## α-cristobalite germanium dioxide, Pb_Ge, on 1 of 8 sublattice sites
N12 results
calculated largest gap near EF: 2.523 eV
calculated E_LUMO − E_HOMO: 2.523 eV
expt.: undoped GeO2 (rutile, P42/mnm): band gap = 4.68 eV

## stannite Cu2CdSiTe4, Ca_Cu, on 1 of 8 sublattice sites
HSE06 results
calculated largest gap near EF: 1.092 eV
calculated E_LUMO − E_HOMO: 0.000 eV

## SrCu2O2 (I41/amd), B substituting for Cu, 5% B
DD-RSH-CAM results
calculated largest gap near EF: 3.069 eV
calculated E_LUMO − E_HOMO: 3.069 eV
expt.: SrCu2O2 (I41/amd): band gap = 3.2 eV (p-type)

## β-cuprous aluminum tetrachloride, S_Cl (site 1 of 4), on 1 of 16 sublattice sites
r2SCANh results
calculated largest gap near EF: 3.159 eV
calculated E_LUMO − E_HOMO: 0.870 eV
net spin magnetisation per cell: 1 μB
maximum local spin moment: 0.360 μB
expt.: undoped CuAlCl4 (P-42c): optical gap = 4.3 eV (powder, diffuse reflectance edge)

## BaSi2 (P4332)
mBEEF results
calculated largest gap near EF: 0.387 eV
calculated E_LUMO − E_HOMO: 0.387 eV
expt.: BaSi2 (phase not stated): band gap = 1.3 eV (approximate value)

## monoclinic Cd5HgSe4Te2 (Cm), neutral Va_Se (site 4 of 4), supercell size: 36 atoms
r2SCAN-L results
calculated largest gap near EF: 0.871 eV
calculated E_LUMO − E_HOMO: 0.871 eV

## CuCNS (P63mc), Rh substituting for Cu, 5.56% Rh
DD-r2SCANH results
remark: doubtful
calculated largest gap near EF: 2.550 eV
expt.: undoped CuCNS (P63mc): band gap = 3.6 eV

## chalcopyrite silver aluminum telluride, Cr_Al, on 1 of 10 sublattice sites
r2SCAN+rVV10 results
calculated largest gap near EF: 1.228 eV
calculated E_LUMO − E_HOMO: 0.000 eV
expt.: undoped AgAlTe2 (I-42d): band gap = 2.35 eV

## orthorhombic strontium hafnate (Pnma), Ti_Sr, on 1 of 8 sublattice sites
HSE06 results
calculated largest gap near EF: 2.952 eV
calculated E_LUMO − E_HOMO: 2.459 eV
net spin magnetisation per cell: 2 μB
maximum local spin moment: 1.530 μB
expt.: SrHfO3 (Pnma): band gap = 6.1 eV (film, spectroscopic ellipsometry)

## trigonal Pb6S2Se3Te (P-3m1), neutral Va_S, supercell size: 36 atoms
r2SCAN results
calculated largest gap near EF: 0.430 eV
calculated E_LUMO − E_HOMO: 0.430 eV

## tetragonal MgGeP2 (magnesium germanium phosphide) (P-4m2), neutral P_Ge, supercell size: 32 atoms
HSE06 results
calculated largest gap near EF: 0.793 eV
calculated E_LUMO − E_HOMO: 0.000 eV
expt.: undoped MgGeP2 (sphalerite, F-43m): band gap = 2.0 eV

## alpha-As2Te3 (C2/m), Be substituting for As (6-fold site), 1 in 12
r2SCAN results
calculated largest gap near EF: 0.578 eV
calculated E_LUMO − E_HOMO: 0.000 eV
expt.: undoped As2Te3 (C2/m): band gap = 1.0 eV (298 K)

## tetragonal K3MnH5 (I4/mcm)
HSE06 results
remark: not the ground state
calculated largest gap near EF: 3.725 eV
calculated E_LUMO − E_HOMO: 3.725 eV
maximum local spin moment: 3.757 μB

## hexagonal Ti4InN3 (P6_3/mmc)
LC-ωPBE results
remark: doubtful
calculated largest gap near EF: 2.637 eV
calculated E_LUMO − E_HOMO: 2.637 eV

## monoclinic Hf2Zr2S3Se5 (Pm), Ti_Zr (next to 1 S and 5 Se), on 1 of 4 sublattice sites
HSE06+D3(BJ) results
calculated largest gap near EF: 0.912 eV
calculated E_LUMO − E_HOMO: 0.912 eV

## alpha-RbN3 (I4/mcm), Ba substituting for Rb, 1 in 8
PBEsol results
calculated largest gap near EF: 3.876 eV
calculated E_LUMO − E_HOMO: 0.000 eV